PET-OMat-S (machine-learned potential) run on MoNbTaSi6 in P2, #3 finished: formation energy = -0.5 eV per atom
DFT-PBE run on Nb3Fe8Al in P3m1 finished: lattice constant a = 4.779 Å, lattice constant c = 7.846 Å
DFT-PBE run on InBi2FeO6 in R3 finished: electron effective mass = 2.11 electron masses
LDA+SOC run on RhTi in P4/mmm, #123, -3% equibiaxial strain in (110) finished: density of states within about 0.2 eV of the Fermi level = 1.265 states/eV per atom, mean Fermi velocity = 3.498 10⁵ m/s
DFT (LDA) run on Ga3InB4O12 in R32, #155, -2.4% equibiaxial strain in (0001) finished: calculated smallest direct gap = 2.621 eV
TPSS run on WP in Fm-3m, #225 finished: density of states within about 0.2 eV of the Fermi level = 1.023 states/eV per atom, mean Fermi velocity = 5.559 10⁵ m/s
PET-OMat-S (machine-learned potential) run on AlMnSc2O6 in P4/mmm, #123 finished: volume = 10 Å³ per atom
DFT-PBE run on TaAuPb2O6 in Fm-3m, #225 finished: volume = 14 Å³ per atom
CHGNet 0.3.0 (machine-learned potential) run on chalcopyrite CdSiAs2 in I-42d, #122 finished: volume = 25 Å³ per atom
WC run on MnMgTe2 in Cm, #8 finished: magnetic moment = 0.0 μB per atom
revPBE run on Cd5SSe2Te2 in Imm2, #44 (remark: doubtful) finished: density of states within about 0.2 eV of the Fermi level = 0.178 states/eV per atom
DFT-PBEsol run on LiInHf2O6 in Pmm2, at 6 GPa finished: electron effective mass = 0.51 electron masses
DFT-HSE06 run on YI3, 2D form, same cell size and shape as SbI3 finished: calculated smallest direct gap = 4.168 eV
DFT-r2SCAN run on YAlO3 in P3m1 finished: electron effective mass = 0.41 electron masses
DFT-PBE run on rocksalt CdSe finished: bulk modulus = 61 GPa; vs expt.: bulk modulus = 74 GPa (6-coordinate, high-pressure phase)
DFT-PBEsol run on AlInPAs in R3m, #160, ε_biax = +2% in the (0001) plane, all other strains zero (remark: without LO-TO splitting) finished: highest zone-center phonon = 349 cm⁻¹
DFT-PBE run on Rh3Fe2B2C2 in P6_3/mmc, #194 finished: lattice constant a = 3.222 Å, lattice constant c = 19.88 Å
DFT-PBE run on Ge2Au2Te5 in P-3m1, on the lattice of Ge2Ga2Te5 (remark: doubtful) finished: density of states within about 0.2 eV of the Fermi level = 0.491 states/eV per atom
DFT-PBEsol run on PdNi3 in R-3m, #166 finished: magnetic moment = 0.6 μB per atom; vs expt.: Ni0.75Pd0.25 (alloy, Fm-3m): saturation moment per atom = 0.59 μB
optB86b-vdW run on LuNi2B2C in I4/mmm, at 2 GPa finished: density of states within about 0.2 eV of the Fermi level = 0.491 states/eV per atom
DFT-PBE run on Nb2HfCN2 in P3m1, #156, ε_biax = +2% in the (11-20) plane, all other strains zero finished: density of states within about 0.2 eV of the Fermi level = 0.448 states/eV per atom
rev-vdW-DF2 run on GePb3C4 in Pmm2, #25 finished: density of states within about 0.2 eV of the Fermi level = 0.344 states/eV per atom
SevenNet-l3i5 (machine-learned potential) run on InOCl, 2D form, in-plane strain: +1.2%, biaxial (remark: without LO-TO splitting) finished: highest zone-center phonon = 544 cm⁻¹
WC run on V3MnLi2O8 in R3m, #160, pressurized to 8 GPa finished: largest spin moment on one atom = 3.533 μB